{"formula": "RuMnO4", "sg": "Pmmm", "xc": "DFT (PBEsol)", "formation energy per atom [eV atom⁻¹]": -1.44}
{"formula": "FePtNi2", "sg": "Pmma", "xc": "DFT (PBEsol)", "V/N [Å³/atom]": 12.0}
{"formula": "trigonal ordered ZnS0.5Se0.5", "sg": "P3m1, #156", "xc": "GLLB-SC", "computed minimum direct band gap [eV]": 2.616}
{"formula": "hexagonal intermetallic Ti3Al", "sg": "P6_3/mmc, #194", "case": "-0.5% uniaxial deformation along [0001]", "xc": "r2SCAN+rVV10", "E_strain [meV atom⁻¹]": 0.263, "uniaxial stress (+ tensile, − compressive) [GPa]": -0.996}
{"formula": "trigonal Ga3PAs2", "sg": "P3m1, #156", "xc": "DFT (PBE)", "V/N [Å³/atom]": 22.7}
{"formula": "orthorhombic Cd2HgS2Se", "sg": "Imm2, #44", "xc": "PET-OMat-S (machine-learned potential)", "bulk modulus B [GPa]": 49}
{"formula": "BaCo2Bi2O", "sg": "P4/mmm", "case": "-2.25% biaxial strain in the (001) plane", "xc": "DFT (PBEsol)", "net magnetic moment μ [μ_B/atom]": 0.51}
{"formula": "CaGa2Se4", "sg": "I-4", "experiment": "CaGa2Se4 (Fddd): volume = 25.00 Å³/atom (diffraction)", "xc": "PET-OMAD-S (machine-learned potential)", "V/N [Å³/atom]": 25.4}
{"formula": "monoclinic ordered LaCl1.5Br1.5", "sg": "Pm, #6", "xc": "GW (G0W0@PBE)", "remark": "doubtful", "computed minimum direct band gap [eV]": 7.768}
{"formula": "bulk Janus 3R-MoSSe", "xc": "PBE+D3(BJ)", "unit-cell parameter a [Å]": 3.217, "length of lattice vector c [Å]": 18.46, "theoretical density [g/cm^3]": 6.232, "mean nearest-neighbor separation [Å]": 2.444, "shortest Mo–neighbor distance in the first coordination shell [Å]": 2.404, "longest Mo bond length in the first coordination shell [Å]": 2.524}
{"formula": "rhombohedral BiSb3S6", "sg": "R3m, #160", "xc": "PBE+D3(BJ)", "formation energy per atom [eV atom⁻¹]": -0.37}
{"formula": "Sc2BN3", "sg": "Immm", "xc": "PET-OMat-S (machine-learned potential)", "V/N [Å³/atom]": 9.8}